When magnesium germanium nitride in No. 156 (-0.75% equibiaxial strain in (0001)) is calculated with MACE-MPA-0+D3(BJ) (machine-learned potential), the energy relative to the unstrained structure is 1.228 meV atom⁻¹ and the mean in-plane stress (negative in compression) is -2.168 GPa.
We ran DFT-PBE on gamma′-Fe4C (+1% equibiaxial strain in (001)) and found that its V/N is 10.7 A^3/atom.
In the lab, Ag2 Al1 Li1 (Fm-3m) shows a volume of 15.74 Å³/atom (diffraction). When Ag2 Al1 Li1 in No. 225 is calculated with PBE+D3(BJ), the V/N is 15.0 A^3/atom.
When cubic Ag2O in Pn-3m (+1.6% biaxial strain in the (110) plane) is calculated with MACE-MPA-0+D3(BJ) (machine-learned potential), the energy relative to the unstrained structure is -0.019 meV atom⁻¹ and the mean in-plane stress (negative in compression) is 0.000 GPa.
When titanium nitride is calculated with PW91, the density of states N(E) averaged over approximately EF ± 0.2 eV is 0.428 states/eV per atom and the average band velocity magnitude at EF is 6.969 10⁵ m/s.
Experimentally, Al1 Ga2 N3 (alloy, P63mc) has a band gap of 4.09 eV (film, photoluminescence peak). When Al1 Ga2 N3 in No. 44 (+2% strain applied along the [010] axis) is calculated with HSE06@PBE, the computed VBM–CBM gap is 3.69 eV.
We ran DFT-PBE on Hf1 O6 Sr2 Ti1 in No. 83 (-1.5% equibiaxial strain in (001)) and found that its cell length a is 5.582 angstrom, its cell length c is 4.126 angstrom, its density is 6.427 g/cm³, its average nearest-neighbor distance is 2.119 angstrom, its shortest Hf–neighbor distance in the first coordination shell is 2.056 angstrom and its maximum first-shell Hf–neighbour separation r_max is 2.063 angstrom.
We ran DFT-PBE on Nb1 Zn3 in No. 221 (at the lattice parameters of MnZn3) and found that its second-order elastic constant C44 is 122.2 GPa, its νH is 0.283, its aggregate compressional wave velocity VP is 6.075 km s⁻¹, its polycrystalline shear wave velocity is 3.345 km s⁻¹ and its Debye temperature from elastic wave velocities is 461.5 K.
We ran rev-vdW-DF2 on SnCdO2 in Cm (on the lattice of SnGeO2) and found that its average nearest-neighbor distance is 2.220 angstrom and its average distance from the Cd site to its 2 nearest neighbors is 2.287 angstrom.
We ran PBE+U on RbMgMnF6 in Imma and found that its V/N is 15.8 A^3/atom.
We ran DFT-PBE on Mo1 O12 Re3 in No. 65 and found that its V/N is 13.6 A^3/atom.
We ran DFT-PBEsol on antiperovskite Co3SnC in Pm-3m (-1.2% biaxial strain in the (001) plane) and found that its magnetic moment is 0.29 μB per atom.
When a freestanding sheet of ferric chloride is calculated with DFT (LDA), the magnetic moment is 0.00 μB per atom.
We ran SevenNet-l3i5 (machine-learned potential) on nickel tungstate in No. 13 (+2% strain applied along the [100] axis) (remark: not the ground state) and found that its energy relative to the unstrained structure is 1.771 meV atom⁻¹ and its applied uniaxial stress (σ > 0 for tension) is 2.542 GPa.
We ran rev-vdW-DF2 on Ge4 S1 Sn1 Te4 in No. 160 (+1.5% equibiaxial strain in (11-20)) (remark: doubtful) and found that its harmonic average of the effective mass of holes over crystal directions is 0.221 m_0.
We ran PBE+U on Cr2 O7 V2 in No. 46 and found that its cell length a is 6.749 angstrom, its lattice parameter b is 9.860 angstrom and its cell length c is 7.328 angstrom.
When CrS2 in Fd-3m (started as R-3m) is calculated with DFT-r2SCAN, the magnetic moment is 0.70 μB per atom.
We ran DFT-PBE on Al1 Br6 Cs2 Cu1 in No. 225 and found that its computed VBM–CBM gap is 0.00 eV.
In experiments on unstrained Ge (4-layer polytype, P63/mmc), a = 3.99, c = 13.107 Å (powder X-ray diffraction refinement). In experiments on unstrained Ge (α, Fd-3m), the density is 5.32 g/cm³. When 4H-germanium in No. 194 (+1% equibiaxial strain in (0001)) is calculated with DFT-PBEsol, the cell length a is 4.056 angstrom, the cell length c is 13.11 angstrom, the density is 5.169 g/cm³, the average nearest-neighbor distance is 2.467 angstrom, the shortest Ge–neighbor distance in the first coordination shell is 2.458 angstrom and the maximum first-shell Ge–neighbour separation r_max is 2.483 angstrom.
When TlAlAs2 in P4/mmm (at 3 GPa) is calculated with PET-MAD-S 1.6 (machine-learned potential) (remark: without LO-TO splitting), the top zone-centre optical mode is 249 1/cm.
We ran MACE-MPA-0 (machine-learned potential) on ordered GaSb0.5As0.5 in No. 115 (-1.5% equibiaxial strain in (100)) and found that its energy relative to the unstrained structure is 4.113 meV atom⁻¹ and its mean in-plane stress (negative in compression) is -1.666 GPa.
When Al1 As1 Ga2 Sb2 in No. 44 (-1% equibiaxial strain in (001)) is calculated with PBE0@PBE, the computed VBM–CBM gap is 1.53 eV.
We ran DFT-PBEsol on yttrium orthoaluminate in No. 167 (remark: doubtful) and found that its lowest zone-center optical phonon frequency (negative if imaginary) is 12.24 1/cm.
We ran PET-MAD-S 1.6 (machine-learned potential) on Ge1 S3 Se1 Si1 in No. 1 and found that its V/N is 24.3 A^3/atom.
We ran rSCAN on Ru3O4 in Fd-3m and found that its density of states N(E) averaged over approximately EF ± 0.4 eV is 0.710 states/eV per atom and its highest spin moment of any atom is 1.095 Bohr magnetons.
When NbPtAl2 in I-4m2 is calculated with DFT-r2SCAN, the E_f is -0.58 eV/atom.
We ran SevenNet-0 (machine-learned potential) on Ba1 O9 Sr2 Ti3 in No. 164 (+2% equibiaxial strain in (11-20)) and found that its energy relative to the unstrained structure is 9.885 meV atom⁻¹ and its mean in-plane stress (negative in compression) is 6.154 GPa.
When Pb2SSe in R-3m is calculated with PW91, the V/N is 28.4 A^3/atom.
Experimentally, PtAl2 (Fm-3m) has a formation enthalpy of -252 kJ/mol (quoted from the de Boer and Pretorius compilations). We ran MS2 on fluorite-type platinum dialuminide in No. 225 and found that its E_f is -0.86 eV/atom.
When Pt1 Si2 Ti1 in No. 31 (-1.5% equibiaxial strain in (001)) is calculated with DFT-PBE, the density of states N(E) averaged over approximately EF ± 0.2 eV is 0.439 states/eV per atom, the energy relative to the unstrained structure is 5.288 meV atom⁻¹ and the mean in-plane stress (negative in compression) is -3.818 GPa.
We ran DFT-PBEsol on Au1 In2 Sb3 in No. 164 and found that its density of states N(E) averaged over approximately EF ± 0.2 eV is 0.539 states/eV per atom.
We ran DFT-PBE on B2 ruthenium aluminide and found that its density of states N(E) averaged over approximately EF ± 0.2 eV is 0.816 states/eV per atom and its average band velocity magnitude at EF is 5.364 10⁵ m/s.